Computed values

formula	symmetry	system	experimental value	method	remark	result
Zr₂HfSe₆	No. 139	pressure: 6 GPa	-	r²SCAN	-	volume 22 Å3/atom
corundum-type Rh₂O₃	-	biaxially strained by -1.5% in the (101̄0) plane	-	MACE-MPA-0+D3(BJ) (machine-learned potential)	-	volume 11 Å3/atom
shandite (Ni₃Pb₂S₂)	-	(0001) plane strained biaxially by +3%, remaining dimensions unchanged	-	SCAN	-	E_strain 14.36 meV/atom; mean in-plane stress (negative in compression) 4.153 GPa
beta-GaN	-	in the AlN lattice	unstrained GaN (sphalerite, F-43m): band gap = 3.27 eV	HSE	-	calculated E_g^dir 3.468 eV
CsPbClI₂	No. 47	pressure: 2 GPa	-	GGA-PBE	-	longest Pb bond length in the first coordination shell 2.767 Å; dilatation ΔV/V -10.16 %
Y₂AlN₃	No. 186	-	-	PBE0@PBE	-	calculated energy gap 3.5 eV
RuCo₂NiSi₈	No. 12	pressure: 6 GPa	-	GGA-PBEsol	-	calculated energy gap 0.0 eV
Hf₄PtZn	No. 12	-	-	SevenNet-l3i5 (machine-learned potential)	-	ΔE_f -0.5 eV/atom
InGaPAs	No. 24	uniaxially strained by -1% along [010]	-	GGA-PBEsol	-	hole conductivity effective mass (directional harmonic mean) 0.074 m₀; E_strain 0.516 meV/atom; applied uniaxial stress (σ > 0 for tension) -0.646 GPa
AuHg₃	No. 223	-	-	r²SCAN	-	calculated energy gap 0.0 eV
InAs	-	biaxially strained by +0.75% in the (110) plane	unstrained InAs (zincblende, F-43m): highest zone-centre phonon = 217.4 cm⁻¹ (300 K, polarized micro-Raman)	PBEsol+D3(BJ)-ATM	without LO-TO splitting	top zone-centre optical mode 215 cm-1
Nb4FeS8	F-43m	-	-	PET-OMat-S (machine-learned potential)	-	ΔE_f -0.9 eV/atom
Ti5NbN6	C2/m	+3% biaxial strain in the (001) plane	-	CHGNet 0.3.0 (machine-learned potential)	-	volume 10 Å3/atom
InGa3N4	Pm-3m	-	-	GFN1-xTB (tight binding)	-	volume 12 Å3/atom
Cs₂PbSnI₆	No. 83	-	-	PET-OMat-S (machine-learned potential)	-	incompressibility 15 GPa
Sc4AlN5	R-3m	-	-	MACE-MPA-0 (machine-learned potential)	-	volume 11 Å3/atom